Simulation summary

Formula  Space group  System  Method  Remark  Result  experiment
titanium monosulphide  P6_3/mmc  -  PBEsol+SOC  -  density of states N(E) averaged over approximately EF ± 0.4 eV 0.558 states/eV per atom  -
Cs3Rb3Bi2  P3m1  -  N12  doubtful: it includes the strain energy of another functional's geometry  formation energy from the elements -0.19 eV/atom  -
AuAsTe  Cm  (010) surface, 4.0 Å film  DFT (LDA)  doubtful: it includes the strain energy of another functional's geometry  E_surf 0.48 J m-2  -
(010)-oriented KRuPb2O6 surface  P2_1/c  slab thickness = 9.4 Å  HSEsol  -  net magnetization 0.17 μ_B/atom  -
AlB2-type chromium diboride  -  substitutional Sn on the Cr site, substituted fraction x = 1/8  DFT-r2SCAN  -  lattice parameter along the a axis 2.998 angstrom; c lattice constant 3.199 angstrom; average bond length at the dopant site (12 nearest neighbors) 2.436 angstrom; relative variation of the volume per atom 6.039 %  -
(010)-oriented ordered Cd0.5Zn0.5O surface  Pna2_1  slab thickness = 3.4 Å  DFT (LDA)  -  electron affinity (EA) 4.77 eV  -
(110)-oriented Cr8Co surface  I4/mmm  slab thickness = 11.9 Å  DFT-r2SCAN  doubtful  mean nearest-neighbour distance 2.417 angstrom; slab thickness between the outermost nuclei 10.32 angstrom; minimum interatomic distance 2.388 angstrom  -
TiMnIrGe  F-43m  (110) surface, 8.4 Å film  HISS  -  net magnetization 0.50 μ_B/atom  -
TiSe5  Cmcm  substitutional Te on the Se site (3-fold site), 3.33% Te doping  WC  -  theoretical HOMO-LUMO gap 0.000 eV  -
(11-20)-oriented Au3In3BiSb2 surface  P3m1  slab thickness = 9.3 Å  DFT-HSE06  -  theoretical Eg 0.00 eV  -
(100)-oriented Ag2Cu surface  P4/nmm  slab thickness = 9.9 Å  DFT-r2SCAN  -  mean nearest-neighbour distance 2.628 angstrom; slab thickness between the outermost nuclei 8.662 angstrom; minimum interatomic distance 2.396 angstrom  -
(10-11)-oriented PbMn2Cl6 surface  P-31m  slab thickness = 12.4 Å  DFT-HSE06  -  largest single-site spin moment (m_max) 4.602 Bohr magnetons  -
V10Si6C  P-31m  substitutional Ta on the vanadium site (site 3 of 3), substituted fraction x = 1/20  PET-OMAD-S (machine-learned potential)  -  substitutional energy -0.17 eV  -
Mg2AgAlS4  I-42m  (100) surface, 8.5 Å film  PBEsol+D3(BJ)  -  ionisation energy 6.03 eV  -
PdNi5PtGe4  P3m1  substitutional Al on the Ge site (8-fold site), substituted fraction x = 1/12  SG4  -  density of states N(E) averaged over approximately EF ± 0.4 eV 0.555 states/eV per atom  -
Al2V2O7  C2/c  (001) surface, 14.5 Å film  r²SCAN+D3(BJ)-ATM  -  largest single-site spin moment (m_max) 0.935 Bohr magnetons  -
La2ZnAs4  P-4m2  -  DFT-PBEsol  -  mean atomic volume 23.1 Å3/atom  -
PtSn2Nb2S10  Cm  2D sheet, N = 2 layers  HSE06+D3(BJ)  -  theoretical direct band gap 0.440 eV  -
chromium selenide bromide  Pmmn  -  DFT (LDA)  -  largest single-site spin moment (m_max) 2.721 Bohr magnetons  -
BiSbSe3  Pmn2_1  2D sheet, 1 monolayer  rVV10  doubtful  electron affinity (EA) 4.64 eV  -
(10-11)-oriented ZrFe6Ge6 surface  P6/mmm  slab thickness = 3.8 Å  DFT-r2SCAN  not the ground state  net magnetization 1.23 μ_B/atom  -
CsCo2S2  I4/mmm  -  r²SCAN-L  -  net magnetization 0.35 μ_B/atom  -
(010)-oriented Ga4NP2As surface  Cm  slab thickness = 5.6 Å  DFT (LDA)  doubtful: it includes the strain energy of another functional's geometry  E_surf 0.93 J m-2  -
V5CAs3  P6_3/mcm  substitutional Mo on the vanadium site (8-fold site), substituted fraction x = 1/20  DFT-r2SCAN  -  substitutional energy 1.05 eV  -
TaRh  Pmma  -  DFT-r2SCAN  -  density of states N(E) averaged over approximately EF ± 0.4 eV 0.784 states/eV per atom  -
MgLa2Au3Ga4  P-4m2  -  DFT-PBEsol  -  density of states N(E) averaged over approximately EF ± 0.4 eV 0.517 states/eV per atom  -
β-nickel monoaluminide  -  substitutional Ir on the Ni site, substituted fraction x = 1/16  DFT-PBEsol  -  density of states N(E) averaged over approximately EF ± 0.4 eV 0.436 states/eV per atom  -
cubic scandium(III) fluoride  -  -  PET-MAD-S 1.6 (machine-learned potential)  -  bulk elastic modulus 95 GPa  bulk modulus 60 GPa (powder, high-pressure diffraction in silicone oil)
HfRhAs  -  (10-10)-oriented slab, thickness ≈ 11 Å, indices referred to the ordered cell  PBEsol+DMFT  -  maximum PM-phase persistent d-shell moment 0.094 Bohr magnetons; largest instantaneous d-shell moment m_inst 1.222 Bohr magnetons; quasiparticle mass renormalization 1.069  -
Fe2Pt2Ni5  -  (100)-oriented slab, approximately 12 Å thick, indexed in the ordered unit cell, with Pd on the outermost Ni sites  BEEF-vdW  -  work function φ 5.25 eV  -
AgRhGeS4  Imma  Sb substituting for S (next to 1 Ag, 1 Ge and 2 Rh), 1 in 16  optB86b-vdW  doubtful  total spin magnetic moment of the cell 0.000 Bohr magnetons; largest single-site spin moment (m_max) 0.000 Bohr magnetons  -
Ir4Co6NiPtAl4  Fmmm  -  DFT-r2SCAN  -  density of states N(E) averaged over approximately EF ± 0.4 eV 0.571 states/eV per atom; electron spin polarization in an energy window around EF -44.01 %; largest single-site spin moment (m_max) 1.922 Bohr magnetons  -